Calculated properties

In experiments on Al3Li (Pm-3m), a = 4.01 Å (δ' (L1_2), precipitate in Al-Li alloys). At the LAK level, delta′-Al3Li shows an a-axis lattice constant of 3.985 Å.
Experiment gives BiNaCs2Cl6 (Fm-3m) a = 10.839 Å (cubic double perovskite, single crystal, 300 K, X-ray diffraction). According to DFT-HSE06, elpasolite BiNaCs2Cl6 has an a-axis lattice constant of 10.982 Å.
In the lab, Pt2Al3 (P-3m1) shows a = 4.208, c = 5.172 Å (Ni2Al3 type). According to optB86b-vdW, Pt2Al3 [P-3m1] has an a-axis lattice constant of 4.218 Å and a lattice constant c of 5.222 Å.
Experimentally, YbIn3 (Pm-3m) has a = 4.616 Å (diffraction). According to vdW-DF3-opt2, YbIn3 [Pm-3m] has an a-axis lattice constant of 4.602 Å.
Experiment gives NaNO2 (Imm2) a = 3.642, b = 5.375, c = 5.653 Å (diffraction, on the paper's own axes). At the r2SCAN+D4 level, NaNO2 [Imm2] shows an a-axis lattice constant of 3.463 Å, a cell parameter along the b axis of 5.378 Å and a lattice constant c of 5.491 Å.
At the BLYP level, Nb2Rb3AsSe11 [Cc, No. 9] (remark: it relaxed far from the starting structure) shows an a-axis lattice constant of 16.046 Å, a cell parameter along the b axis of 14.471 Å, a lattice constant c of 10.610 Å and a β angle of 97.91 °.
In experiments on Li4GeS4 (Pnma), a = 14.034, b = 7.755, c = 6.15 Å (diffraction, on the paper's own axes). According to optB86b-vdW, Li4GeS4 [Pnma, No. 62] has an a-axis lattice constant of 14.047 Å, a cell parameter along the b axis of 7.721 Å and a lattice constant c of 6.141 Å.
Experimentally, AlH3 (R-3c) has a = 4.449, c = 11.804 Å (α). At the vdW-DF-cx level, alpha-AlH3 shows an a-axis lattice constant of 4.377 Å and a lattice constant c of 11.838 Å.
When GaAgSe2 (I-42d) is measured, a = 5.985, c = 10.9 Å (chalcopyrite, 298 K). According to rVV10, chalcopyrite GaAgSe2 has an a-axis lattice constant of 6.082 Å and a lattice constant c of 11.303 Å.
Measurements on Rh2La (Fd-3m) find a = 7.64 Å (experimental value quoted from earlier work). According to r2SCAN+D3, C15 Rh2La has an a-axis lattice constant of 7.609 Å.
As measured, TeI4 (I41/amd) has a = 16.12, c = 11.2 Å (tetragonal, X-ray diffraction). According to r2SCAN0, ε-TeI4 has an a-axis lattice constant of 17.483 Å and a lattice constant c of 12.009 Å.
In experiments on AlTa4C3 (P63/mmc), a = 3.108, c = 24.057 Å (polycrystal, XRD). At the LAK level, AlTa4C3 MAX phase shows an a-axis lattice constant of 3.141 Å and a lattice constant c of 24.324 Å.